We ran QSGW on CaInBr3 [R3m] and found that its calculated E_gap is 6.33 eV. We ran PBEsol on cubic Ni2GeO4 [Fd-3m, #227] and found that its calculated E_gap is 0.62 eV. We ran r²SCAN on wolframite InTaO4 [P2/c, #13] (+1% (001) biaxial strain) and found that its calculated E_gap is 4.14 eV. When triclinic C5H3ClN2O2 [P1, #1] (at 4 GPa) is calculated with r2SCAN+D4, the calculated E_gap is 2.52 eV. When tetragonal Pt4Co4Al [I4/mmm, #139] is calculated with PBEsol+DMFT, the calculated E_gap is 0.00 eV. As measured, unstrained Ni3Ga (Cu3Au type, Pm-3m) has a band gap of 0 eV (a metal, no gap). We ran r²SCAN on tetragonal Ni3Ga [I4/mmm, #139] (uniaxial [110] strain of -1.5%) and found that its calculated E_gap is 0.00 eV. We ran r²SCAN on orthorhombic ordered Cd2Se0.5S0.5Po [Aem2, #39] and found that its calculated E_gap is 0.25 eV. We ran r²SCAN on monoclinic Sr3N2 [C2/m, #12] (uniaxial [100] strain of +3%, laterally clamped) and found that its calculated E_gap is 0.97 eV. We ran r²SCAN on monoclinic Ag2HgSnSTe3 [Cm, #8] ((010) biaxial strain, ε_∥ = +1.6%, ε_⊥ = 0) (remark: doubtful: the gap is so narrow that the bands may be crossed or inverted) and found that its calculated E_gap is 0.06 eV. We ran HSE06 on monoclinic ordered Sr0.75Ca0.25O3 [C2, #5] (strained +3.6% in shear between [010] and [001]) and found that its calculated E_gap is 4.54 eV. As measured, GeSe (Pnma) at ambient pressure has a band gap of 1.2 eV (optical). When α-GeSe (at 2 GPa) is calculated with HSE06, the calculated E_gap is 1.22 eV. We ran TPSSh on monoclinic InGaAl2N3P [Cm, #8] and found that its calculated E_gap is 0.53 eV. When orthorhombic GaAl2PAs2 [Imm2, #44] (-1% (100) biaxial strain) is calculated with PBE0@PBE, the calculated E_gap is 2.65 eV. In the lab, unstrained Mo3Al (Pm-3n) shows a band gap of 0 eV (a metal, no gap). When A15 Mo3Al ((111) biaxial strain, ε_∥ = +2.25%, ε_⊥ = 0) is calculated with PBEsol, the calculated E_gap is 0.00 eV. When tetragonal ordered In0.2Al0.8As0.8Sb0.2 [I-4m2, #119] is calculated with MN15, the calculated E_gap is 2.84 eV. When hexagonal Ni7Au2 [P-62m, #189] is calculated with PBEsol+DMFT, the calculated E_gap is 0.00 eV.